Computed values

orthorhombic ThNbN₃ [Pnma, #62] / HSE / total magnetic moment per atom: 0.0 μB/atom
rhombohedral Mn₆Ni₅CuAl₄ [R3m, #160] / r²SCAN / total magnetic moment per atom: 0.7 μB/atom
LaSn4Te2 [P-3m1] / r²SCAN / total magnetic moment per atom: 0.0 μB/atom
MgPdSe [F-43m], (210) surface / r²SCAN (remark: perhaps lowered by a distortion) / surface energy γ: 0.5 J/m²
tetragonal Na₃O(N₃) [P4/mbm, #127] / HSE / computed E_g^dir: 3.64 eV
trigonal Cd(OH)Cl [P3̄m1, #164] / HSE06+D3 / computed E_g^dir: 3.50 eV / computed SOC-corrected band gap: 3.47 eV / ρ: 4.56 g/cc / energy relative to competing phases: 73 meV atom⁻¹
cubic MgHgIn₄Se₈ [F4̄3m, #216] / r2SCAN+rVV10 / shear modulus G: 19 GPa / elastic modulus (E): 52 GPa
VBO4 [I41/amd] / HSE / computed bandgap: 2.4 eV
tetragonal Ti₄AuAl₁₁ [I4/mmm, #139] / r²SCAN / total magnetic moment per atom: 0.0 μB/atom
hexagonal YSF [P6₃/mmc, #194] / HSE / computed E_g^dir: 4.37 eV
rhombohedral BeGaPSe [R3m, #160] / r2SCAN+rVV10 / compression modulus: 83 GPa
Gd2S3 [Pnma] / r²SCAN / average surface energy of the equilibrium crystal shape: 0.70 J/m² / fraction of the Wulff shape covered by the predominant {hkl} family: 33 % / flatness of the Wulff polyhedron: 1.47 / elongation of the equilibrium crystal shape: 1.3 / sphericity of the equilibrium crystal shape: 0.89 / E_f of a 5 nm nanoparticle: -2.223 eV/atom
orthorhombic HfTiBC [Cmcm, #63], (010)-oriented surface / r²SCAN (remark: on the Ti side of (010), next to Ti) / r2SCAN dissociative adsorption energy of NH₃ (adjacent fragments): -2.58 eV
rhombohedral Li₉Hf₂₇N₃₂ [R3̄m, #166], (0001)-oriented surface / r²SCAN / electron work function: 2.7 eV
orthorhombic TaSiAs [Pnma, #62], (102)-oriented surface / r²SCAN / surface energy γ: 1.8 J/m²
monoclinic HgCdAs₄O₁₂ [C2/m, #12] / r2SCAN+rVV10 / computed bandgap: 1.8 eV
orthorhombic SO₂F₂ [Fmm2, #42], (102)-oriented surface / r2SCAN+rVV10 / surface energy γ: 0.2 J/m²
triclinic Cs₄Ni₂Te₅S [P1, #1] / HSE / computed bandgap: 1.6 eV
tetragonal CoRhZnTe [P4̄m2, #115] / r²SCAN / shear modulus G: 23 GPa / elastic modulus (E): 57 GPa
LiGaSi2N4 [I-4], B on Si's site / derived from HSE06, and from the study of a defect (r2SCAN, against HSE06's band edges, with one trapped carrier's self-interaction removed) / energy distance of the dopant acceptor level from the valence or conduction band edge, whichever is closer: 1.70 eV
cubic NiHg [Pm3̄m, #221] / r²SCAN / mean atomic volume: 15 Å3/atom; vs experiment: NiHg (P4/mmm): volume 13.99 Å³/atom (diffraction)
trigonal Na₂BaBi₃TcO₁₃ [P3̄, #147], (0001)-oriented surface / HSE06, as a correction to r2SCAN+rVV10 / HSE06 ionization potential: 10.08 eV / HSE06 electron affinity of the most stable surface: 7.40 eV
cubic Y₃MgN [Pm3̄m, #221] / r2SCAN+rVV10 / mean atomic volume: 23 Å3/atom
Ag2Al2TeS3 [C2], neutral S vacancy, S-rich / HSE / formation energy: 3.0 eV
α-Ti₃O₅ / r²SCAN / total magnetic moment per atom: 0.2 μB/atom
BaPt3O6 [Cmmm] / r²SCAN / ρ: 10.52 g/cc / energy relative to competing phases: 117 meV atom⁻¹ / cohesive energy: 4.68 eV/atom
rhombohedral TiVC [R3̄m, #166], (101̄7)-oriented surface / r²SCAN / surface energy γ: 2.1 J/m²
orthorhombic SiSe₂ [Pna2₁, #33] / r²SCAN / formation energy from the elements: -0.5 eV/atom; vs experiment: SiSe2 (Ibam): formation enthalpy -0.61 eV/atom (298 K, thermochemical tables)
α-Sr3(PO4)2 [R-3m] / r²SCAN / compression modulus: 96 GPa; vs experiment: bulk modulus 89.5 GPa (powder, room-temperature synchrotron XRD in multianvil press to 20 GPa)
monoclinic Mg₇Mn₂O₁₀ [C2, #5] / HSE (remark: the magnetic order is undecided) / total magnetic moment per atom: 0.0 μB/atom
trigonal TlY₂Pa₃O₁₂ [P3̄m1, #164], V_O⁰ center / r²SCAN / ΔM_tot per vacancy: 0.00 Bohr magnetons
orthorhombic BiNi₂O₂(PO₄) [Cmcm, #63] / r2SCAN+U / computed bandgap: 3.0 eV